Calculated properties

## Co1 Cu1 Pt4 W2 (space group P4/mmm, No. 123)
SevenNet-0 (machine-learned potential) results
bulk modulus B: 261 GPa

## Li6 W1 (space group Fm-3m, No. 225)
r²SCAN results
remark: doubtful: a missing or small moment may come from starting with too little spin, or none
bulk modulus B: 22 GPa

## PtCo2CuAl4 (space group R-3m)
PET-OMat-S (machine-learned potential) results
bulk modulus B: 156 GPa

## Cl1 Cs1 F6 (space group R-3m, No. 166)
SevenNet-0 (machine-learned potential) results
bulk modulus B: 14 GPa

## Ir1 Ni3 Y4 (space group I4/mmm, No. 139)
SevenNet-l3i5 (machine-learned potential) results
bulk modulus B: 90 GPa

## Gd2 O7 Sn2 (space group C2/m, No. 12)
rigid-ion Morse (force field) results
bulk modulus B: 92 GPa
experiment: Gd2 O7 Sn2 (Fd-3m): bulk modulus = 193 GPa (polycrystal, ultrasonic resonance)

## Ba2AgB2S6 (space group C2/m)
MACE-MPA-0 (machine-learned potential) results
bulk modulus B: 34 GPa

## C42H24N16Se2 (space group P-1)
rVV10 results
bulk modulus B: 14 GPa